Calculated properties

| Crystal | Space group | Theory | Volume [A^3/atom] | experimental value |
|---|---|---|---|---|
| hexagonal Hf<sub>3</sub>Nb<sub>2</sub>Ir<sub>3</sub> | P6<sub>3</sub>/mcm | DFT (r2SCAN) | 18.1 | - |
| monoclinic K<sub>2</sub>SO<sub>4</sub> | C2/m | DFT-PBE | 16.7 | K2SO4 (Pnma): volume 15.17 Å³/atom (50 K, diffraction) |
| rhombohedral Lu<sub>2</sub>Mg<sub>17</sub> | R-3m | DFT (r2SCAN) | 23.6 | - |
| cubic CoRuAl<sub>2</sub> | Fm-3m | DFT (r2SCAN) | 12.3 | - |
| YPtSn | P-6m2 | DFT (r2SCAN) | 22.1 | - |
| orthorhombic CsTaSe<sub>3</sub> | Cmc2<sub>1</sub> | r2SCAN+rVV10 | 30.2 | - |
| orthorhombic CaTa<sub>2</sub>O<sub>6</sub> | Pmc2<sub>1</sub> | DFT (r2SCAN) | 12.9 | CaTa2O6 (Pnma): volume 12.41 Å³/atom (diffraction) |
| orthorhombic La<sub>2</sub>Ni<sub>2</sub>O<sub>5</sub> | Pbam | r2SCAN+U | 12.7 | - |
| orthorhombic LiW<sub>3</sub>Se<sub>3</sub> | Pmna | DFT (r2SCAN) | 22.2 | - |
| tetragonal YH | P4/mmm | DFT-PBE | 17.6 | - |
| cubic Co<sub>4</sub>Be<sub>3</sub>P | Im-3m | DFT (r2SCAN) | 8.7 | - |
| cubic Li<sub>2</sub>CaPb | Fm-3m | r2SCAN+rVV10 | 21.1 | - |